Compound & Symmetry & System & experiment & Functional & Remark & Result \\
\hline
ZrNb3FeN5 & Imm2 & - & - & PBEsol & - & density 7.814 g/cm³; mean distance to the nearest neighbour 2.126 Å; lattice constant a 3.107 Å; lattice constant b 4.321 Å; lattice constant c 15.70 Å; mean distance from the Fe site to its 6 nearest neighbours 2.204 Å \\
Co$_{8}$NiIr & P3m1 & - & - & mTASK & - & net moment 1.58 μB per atom \\
Mg$_{4}$Pt$_{2}$PdAg & R$\bar{3}$m & - & - & EAM (force field) & - & elastic constant C11 191.0 GPa; elastic constant C12 87.94 GPa; elastic constant C13 59.16 GPa; elastic constant C33 214.6 GPa; elastic constant C44 24.20 GPa \\
Ti3VO8 & Immm & -0.75% biaxial strain in the (100) plane & - & PBEsol & - & net moment 0.08 μB per atom \\
CaIn$_{2}$O$_{4}$ & I4/mmm & - & - & TASK & - & mean electron mass 0.28 electron masses \\
Sr2PtAl & R3m & +2.4% biaxial strain in the (0001) plane, other dimensions held & - & PET-OMat-S (machine-learned potential) & - & energy relative to the unstrained cell 12.01 meV/atom; mean in-plane stress, positive in tension 1.735 GPa \\
ordered Zr$_{0.5}$Ti$_{0.5}$Te$_{2}$ & P2/m & biaxially strained by -2.4% in the (100) plane & - & rev-vdW-DF2 & - & volume 27.2 Å³ per atom \\
Hf$_{2}$PtGe & P2$_{1}$/m & - & - & PBEsol & - & volume 18.5 Å³ per atom \\
Mn$_{4}$Fe$_{2}$PbSn & P$\bar{4}$m2 & - & - & SevenNet-l3i5 (machine-learned potential) & not the ground state; doubtful: it relaxed to a cell whose proportions differ from the given one's by over 8%; without LO-TO splitting & top optical phonon 254 cm⁻¹ \\
Sr2HgPAs & Cmc21 & - & - & BLYP & doubtful: the gap is so narrow that the bands may be inverted & hole mass (harmonic mean over directions) 0.191 m_e \\
BeAg2GeSe4 & Ama2 & - & - & MACE-MPA-0 (machine-learned potential) & - & volume 24.2 Å³ per atom \\
TiSOCl$_{6}$ & P$\bar{1}$ & (001)-plane biaxial strain: -3%, cell clamped out of plane & - & r2SCAN+D3(BJ) & - & mean distance to the nearest neighbour 2.031 Å; shortest distance from S to its first shell of neighbours 1.461 Å; longest distance from S to its first shell of neighbours 1.461 Å \\
FeCoPd$_{4}$Ni$_{10}$ & C2/m & - & - & r2SCAN & - & energy of formation 0.04 eV per atom \\
LuSeCl & Pmmn & - & - & rev-vdW-DF2 & - & lowest optical phonon at the zone centre (negative if imaginary) 54.32 cm⁻¹ \\
CuGaCl$_{4}$ & I$\bar{4}$ & - & - & PBEsol & - & bulk modulus 8 GPa \\
A15 Nb$_{3}$Ir & - & biaxially strained by +2.4% in the (111) plane & unstrained Nb3Ir (Pm-3n): band gap 0 eV (a metal, no gap) & r2SCAN+rVV10 & - & computed band gap 0.00 eV \\
Ca$_{4}$ZnTe$_{4}$S & Immm & - & - & r2SCAN & - & mean electron mass 1.16 electron masses \\
VPd$_{3}$ & Fmmm & biaxially strained by +2% in the (001) plane & - & PBEsol & - & lattice constant a 5.500 Å; lattice constant b 5.507 Å; lattice constant c 7.543 Å; density 10.76 g/cm³; mean distance to the nearest neighbour 2.710 Å; shortest distance from V to its first shell of neighbours 2.710 Å \\
Mg$_{2}$HgCdTe$_{4}$ & P3m1 & fixed Mg$_{2}$HgZnTe$_{4}$ cell & - & HSE06 & - & mean distance to the nearest neighbour 2.767 Å; mean distance from the Cd site to its 4 nearest neighbours 2.798 Å \\
Mn$_{2}$ZrCSi & Cmcm & NSP calculation & - & r2SCAN & doubtful & lattice constant b 10.24 Å \\
Pb$_{7}$SnS$_{8}$ & Fm$\bar{3}$m & - & - & mBJ & - & hole mass (harmonic mean over directions) 0.134 m_e \\
RhPdIn$_{2}$ & P4/mmm & P4/mmm ordered phase, 67% dissimilar pairs & - & PBEsol & - & energy of formation -0.46 eV per atom \\
IrPd$_{2}$Ge$_{4}$ & P$\bar{1}$ & +2% [001] uniaxial strain & - & PBEsol & doubtful: it relaxed to a cell whose proportions differ from the given one's by over 8% & volume 16.3 Å³ per atom \\
ZrO$_{2}$ & Pbca & - & ZrO2 (phase not stated): formation enthalpy -1097 kJ/mol, or -3.79 eV/atom (298 K) & LDA & doubtful: it includes the strain energy of another functional's geometry & energy of formation -3.79 eV per atom \\